Crystal  Symmetry  Case  Theory  Remark  Result  measured
ordered AlP0.5Sb0.5  R-3m, #166  -  PBE  -  calculated Eg 0.00 eV  -
Ni6CoMn  P4/mmm, #123  under +3% shear between [100] and [001]  MEAM (force field)  -  strain energy per atom 3.440 meV per atom; shearing stress 3.305 GPa  -
TiWO4  I-4m2, #119  -  PBE  without LO-TO splitting  ω_max(Γ) 608 cm⁻¹  -
ordered In0.5Ga0.5AlO3  R3, #146  under uniaxial strain of -3% in the [11-20] direction  HSE06@PBE  -  calculated Eg 4.81 eV  -
CuRb3O2  R-3c, #167  -  PET-OMAD-S (machine-learned potential)  -  cell volume per atom 22.8 Å³/atom  CuRb3O2 (P21/c): volume 23.79 Å³/atom (diffraction)
CuTe2I  P2_1/c, #14  under +4.5% shear between [001] and [010]  r²SCAN  -  directionally averaged hole effective mass (harmonic mean) 0.674 m_0  -
ordered GeS0.25Se0.75  P4/mmm, #123  -  PET-OMAD-S (machine-learned potential)  without LO-TO splitting  ω_max(Γ) 187 cm⁻¹  -
NbTiHf2N4  Cmmm, #65  biaxially strained by -0.5% in the (001) plane  SevenNet-0 (machine-learned potential)  -  strain energy per atom 0.678 meV per atom; half-trace of the in-plane stress tensor (compression negative) -1.939 GPa  -
ordered AlTe0.25Se0.5S0.25  P3m1, #156  -  PBE+D3(BJ)  -  cell volume per atom 25.2 Å³/atom  -
ordered Sn0.25Ge0.5Si0.25O2  Cmm2, #35  biaxially strained by +1% in the (001) plane  MACE-MPA-0+D3(BJ) (machine-learned potential)  -  cell volume per atom 9.9 Å³/atom  -
gallium antimonide-I  -  uniaxial ε_[001] = +1.6%, ε⊥ = 0  r²SCAN  -  strain energy per atom 1.973 meV per atom; σ_uniaxial (tensile > 0) 1.342 GPa  -
VGaCGe  P3m1, #156  3 GPa  LDA  doubtful  magnetic moment 0.09 μB/atom  -
Cs4PF  Pmn2_1, #31  biaxially strained by +3% in the (001) plane  PBEsol  -  cell volume per atom 45.7 Å³/atom  -
MoCu2Al  F-43m  -  SevenNet-0 (machine-learned potential)  -  bulk modulus K 169 GPa  -
In2NSb  Cm  -3.6% uniaxial strain along [100]  PBEsol  -  strain energy per atom 8.341 meV per atom; σ_uniaxial (tensile > 0) -2.926 GPa  -
GeSiO4  Cmmm  +2% uniaxial strain along [100]  PBE0  -  calculated Eg 5.57 eV  -
Zn2Th  P6/mmm, #191  under +3.6% shear between [1-100] and [11-20]  PET-MAD-S 1.6 (machine-learned potential)  without LO-TO splitting  ω_max(Γ) 180 cm⁻¹  -
MgSeO4 (magnesium selenate)  Cmcm, #63  (001) biaxial strain, ε∥ = +3%, ε⊥ = 0  PBE  -  strain energy per atom 11.61 meV per atom; half-trace of the in-plane stress tensor (compression negative) 4.854 GPa  -
Fe2OF3  Cmcm, #63  biaxially strained by +1% in the (001) plane  PET-OMat-S (machine-learned potential)  not the ground state  cell volume per atom 12.3 Å³/atom  -
ordered Ge0.25Si0.75O2  P3, #143  biaxially strained by -0.5% in the (0001) plane  PBE0@PBE  -  calculated Eg 7.51 eV  -
ordered InSe0.5S0.5  P3m1, #156  4.5 GPa  LDA  -  effective mass of electrons 0.09 m_0  -
ScGe2BiSe5  P3m1, #156  -  LDA  -  calculated Eg 0.00 eV  -
Ag3Ca3P2As  P-6, #174  under uniaxial strain of -3% in the [1-100] direction  PBEsol  -  calculated Eg 0.00 eV  -
CsInCl2  Cmcm  -  PBE  -  calculated Eg 1.97 eV  -